Computed values

formula, symmetry, method, remark, result, expt.
F6 Sr1 Zr1, Cmme, r²SCAN+rVV10, -, energy separation to the next conduction band at the CBM 0.36 eV; smallest energy separation to the next band among states near the valence band maximum 0.00 eV; hole effective mass in the lightest direction 2.60 m_0; largest principal effective mass of holes 7.26 m_0; depth of the highest opposite-spin valence state below the valence band maximum 0.00 eV; vertical energy spacing from the valence band edge to the next band below 0.25 eV, -
B5 Lu3 O12, Pmna, r2SCAN, -, energy separation to the next conduction band at the CBM 0.31 eV; smallest energy separation to the next band among states near the valence band maximum 0.00 eV; hole effective mass in the lightest direction 3.41 m_0; largest principal effective mass of holes 19.41 m_0; depth of the highest opposite-spin valence state below the valence band maximum 0.00 eV; vertical energy spacing from the valence band edge to the next band below 0.08 eV, -
laurionite (Pb(OH)Cl), -, r2SCAN, -, energy separation to the next conduction band at the CBM 0.32 eV; smallest energy separation to the next band among states near the valence band maximum 0.04 eV; hole effective mass in the lightest direction 1.08 m_0; largest principal effective mass of holes 2.51 m_0; depth of the highest opposite-spin valence state below the valence band maximum 0.00 eV; vertical energy spacing from the valence band edge to the next band below 0.36 eV, -
orthorhombic RbCaF₃, -, r2SCAN, -, energy separation to the next conduction band at the CBM 2.03 eV; smallest energy separation to the next band among states near the valence band maximum 0.00 eV; hole effective mass in the lightest direction 6.54 m_0; largest principal effective mass of holes 6.70 m_0; depth of the highest opposite-spin valence state below the valence band maximum 0.00 eV; vertical energy spacing from the valence band edge to the next band below 0.01 eV, -
Cl6 Ir1 Tl3, P2₁/c, r²SCAN+rVV10, -, energy separation to the next conduction band at the CBM 0.18 eV; smallest energy separation to the next band among states near the valence band maximum 0.00 eV; hole effective mass in the lightest direction 1.34 m_0; largest principal effective mass of holes 4.26 m_0; depth of the highest opposite-spin valence state below the valence band maximum 0.00 eV; vertical energy spacing from the valence band edge to the next band below 0.13 eV, -
As2 Mg1 O6, P3̄1m, r2SCAN, -, energy separation to the next conduction band at the CBM 2.01 eV; smallest energy separation to the next band among states near the valence band maximum 0.07 eV; hole effective mass in the lightest direction 1.63 m_0; largest principal effective mass of holes 10.77 m_0; depth of the highest opposite-spin valence state below the valence band maximum 0.00 eV; vertical energy spacing from the valence band edge to the next band below 0.40 eV, -
orthorhombic inverse perovskite Sr₃SiO, -, r²SCAN+rVV10, -, energy separation to the next conduction band at the CBM 0.06 eV; smallest energy separation to the next band among states near the valence band maximum 0.00 eV; hole effective mass in the lightest direction 0.26 m_0; largest principal effective mass of holes 0.27 m_0; depth of the highest opposite-spin valence state below the valence band maximum 0.00 eV; vertical energy spacing from the valence band edge to the next band below 0.02 eV, -
Al2 Mg1 Se4, R3̄m, r²SCAN+rVV10, -, energy separation to the next conduction band at the CBM 0.53 eV; smallest energy separation to the next band among states near the valence band maximum 0.00 eV; hole effective mass in the lightest direction 1.46 m_0; depth of the highest opposite-spin valence state below the valence band maximum 0.00 eV; vertical energy spacing from the valence band edge to the next band below 0.00 eV, -
monoclinic AlNbO₄, -, "a calculation of effective masses (r²SCAN on HSE06's structure, without spin-orbit coupling)", -, energy separation to the next conduction band at the CBM 0.51 eV; smallest energy separation to the next band among states near the valence band maximum 0.07 eV; hole effective mass in the lightest direction 3.15 m_0; largest principal effective mass of holes 7.26 m_0; depth of the highest opposite-spin valence state below the valence band maximum 0.00 eV; vertical energy spacing from the valence band edge to the next band below 0.32 eV, -
Ga1 In1 S3, P6₁, r²SCAN+rVV10, -, energy separation to the next conduction band at the CBM 0.42 eV; smallest energy separation to the next band among states near the valence band maximum 0.00 eV; hole effective mass in the lightest direction 1.76 m_0; largest principal effective mass of holes 4.56 m_0; depth of the highest opposite-spin valence state below the valence band maximum 0.00 eV; vertical energy spacing from the valence band edge to the next band below 0.04 eV, -
rutile SnO₂, -, r²SCAN+rVV10, or more, energy separation to the next conduction band at the CBM 5.00 eV, -
Lu2 O7 Zr2, C2/m, r2SCAN, -, energy separation to the next conduction band at the CBM 0.72 eV; smallest energy separation to the next band among states near the valence band maximum 0.19 eV; hole effective mass in the lightest direction 1.92 m_0; largest principal effective mass of holes 6.85 m_0; depth of the highest opposite-spin valence state below the valence band maximum 0.00 eV; vertical energy spacing from the valence band edge to the next band below 0.56 eV, -
stannite-type Ag₂ZnSnS₄, -, r²SCAN+rVV10, -, energy separation to the next conduction band at the CBM 2.20 eV; smallest energy separation to the next band among states near the valence band maximum 0.00 eV; hole effective mass in the lightest direction 0.79 m_0; largest principal effective mass of holes 0.90 m_0; depth of the highest opposite-spin valence state below the valence band maximum 0.00 eV; vertical energy spacing from the valence band edge to the next band below 0.00 eV, -
Sb2 Se5 Sn2, P3̄m1, r²SCAN+rVV10, -, energy separation to the next conduction band at the CBM 0.85 eV; smallest energy separation to the next band among states near the valence band maximum 0.36 eV; hole effective mass in the lightest direction 0.18 m_0; largest principal effective mass of holes 0.34 m_0; depth of the highest opposite-spin valence state below the valence band maximum 0.00 eV; vertical energy spacing from the valence band edge to the next band below 1.48 eV, -
sillenite-type Bi₁₂TiO₂₀, -, r2SCAN, -, energy separation to the next conduction band at the CBM 0.00 eV; smallest energy separation to the next band among states near the valence band maximum 0.00 eV; hole effective mass in the lightest direction 1.37 m_0; largest principal effective mass of holes 1.37 m_0; depth of the highest opposite-spin valence state below the valence band maximum 0.00 eV; vertical energy spacing from the valence band edge to the next band below 0.00 eV, -
BaSi2O5, C2/c, r2SCAN, -, energy separation to the next conduction band at the CBM 1.06 eV; smallest energy separation to the next band among states near the valence band maximum 0.00 eV; hole effective mass in the lightest direction 6.34 m_0; largest principal effective mass of holes 22.66 m_0; depth of the highest opposite-spin valence state below the valence band maximum 0.00 eV; vertical energy spacing from the valence band edge to the next band below 0.15 eV, -
phoenicochroite (Pb₂CrO₅), -, r2SCAN, -, energy separation to the next conduction band at the CBM 0.43 eV; smallest energy separation to the next band among states near the valence band maximum 0.25 eV; hole effective mass in the lightest direction 1.25 m_0; depth of the highest opposite-spin valence state below the valence band maximum 0.00 eV; vertical energy spacing from the valence band edge to the next band below 0.40 eV, -
ordered CdTe₀.₅Se₀.₅, P4̄m2, r²SCAN+rVV10, -, energy separation to the next conduction band at the CBM 2.25 eV; smallest energy separation to the next band among states near the valence band maximum 0.00 eV; hole effective mass in the lightest direction 0.55 m_0; largest principal effective mass of holes 0.70 m_0; depth of the highest opposite-spin valence state below the valence band maximum 0.00 eV; vertical energy spacing from the valence band edge to the next band below 0.00 eV, -
Cd1 S2 Sr1, Pnma, r2SCAN, -, energy separation to the next conduction band at the CBM 0.34 eV; smallest energy separation to the next band among states near the valence band maximum 0.00 eV; hole effective mass in the lightest direction 0.33 m_0; largest principal effective mass of holes 17.18 m_0; depth of the highest opposite-spin valence state below the valence band maximum 0.00 eV; vertical energy spacing from the valence band edge to the next band below 0.04 eV, -
alpha-Bi₂O₂(SeO₃), -, r2SCAN, -, energy separation to the next conduction band at the CBM 0.36 eV; smallest energy separation to the next band among states near the valence band maximum 0.10 eV; hole effective mass in the lightest direction 2.10 m_0; largest principal effective mass of holes 5.05 m_0; depth of the highest opposite-spin valence state below the valence band maximum 0.00 eV; vertical energy spacing from the valence band edge to the next band below 0.24 eV, -
Ge2 O7 Sc2, Fd3̄m, r2SCAN, -, energy separation to the next conduction band at the CBM 0.14 eV; smallest energy separation to the next band among states near the valence band maximum 0.00 eV; hole effective mass in the lightest direction 2.32 m_0; largest principal effective mass of holes 2.32 m_0; depth of the highest opposite-spin valence state below the valence band maximum 0.00 eV; vertical energy spacing from the valence band edge to the next band below 0.18 eV, -
F1 Mg5 O12 P3, P6₃/m, r2SCAN, -, energy separation to the next conduction band at the CBM 2.64 eV; smallest energy separation to the next band among states near the valence band maximum 0.00 eV; hole effective mass in the lightest direction 3.93 m_0; largest principal effective mass of holes 8.78 m_0; depth of the highest opposite-spin valence state below the valence band maximum 0.00 eV; vertical energy spacing from the valence band edge to the next band below 0.00 eV, -
C1 N4 O2 Rb1, C2/c, "a calculation of effective masses (r²SCAN on HSE06's structure, without spin-orbit coupling)", -, energy separation to the next conduction band at the CBM 0.25 eV; smallest energy separation to the next band among states near the valence band maximum 0.00 eV; hole effective mass in the lightest direction 20.69 m_0; depth of the highest opposite-spin valence state below the valence band maximum 0.00 eV; vertical energy spacing from the valence band edge to the next band below 0.11 eV, -
Ga1 Te2 Tl1, I4/mcm, r2SCAN, -, energy separation to the next conduction band at the CBM 1.02 eV; smallest energy separation to the next band among states near the valence band maximum 0.31 eV; hole effective mass in the lightest direction 0.41 m_0; largest principal effective mass of holes 4.14 m_0; depth of the highest opposite-spin valence state below the valence band maximum 0.00 eV; vertical energy spacing from the valence band edge to the next band below 0.34 eV, hole mass = 0.73 m_e (Hall effect analysis)